Calculated properties

[HSE06@PBE] β-gallium sesquioxide (C2/m, No. 12), N on the O site (site 3 of 3), x_N = 8.33% (remark: doubtful): theoretical widest DOS gap near the Fermi level E_F = 2.909 eV; vs observed: undoped Ga2O3 (beta, monoclinic, C2/m): band gap = 4.6 eV (powder, 300 K, diffuse reflectance)
[LDA] VSc₄Zr₂Te₂ (Amm2, No. 38): formation energy = -0.6 eV per atom
[SevenNet-0 (machine-learned potential)] Al₁₂P₉SbAs₂ (Cm, No. 8): formation energy = -0.6 eV per atom
[MACE-MPA-0+D3(BJ) (machine-learned potential)] AlInSc₂N₄ (Cm, No. 8): bulk modulus K = 218 GPa
[rigid-ion Morse (force field)] (100) SnGeO₄ surface (Cmmm, No. 65), film thickness 12.9 Å: surface energy σ = 2.1 J m-2
[GGA-PBEsol] (110) NiRu₃ surface (Pmmm, No. 47), film thickness 8.6 Å: theoretical bandgap = 0.0 eV
[GGA-PBEsol] manganese metatitanate-II: unit-cell parameter a = 5.104 Å, unit cell dimension c = 13.82 Å; vs observed: a = 5.205, c = 13.7 Å
[GGA-PBE] quartz (silicon(IV) oxide) (P3₁21, No. 152), (0001) face, film thickness 5.4 Å: valence band maximum below the vacuum level = 8.3 eV; vs observed: SiO2 (amorphous): ionisation energy = 9.4 eV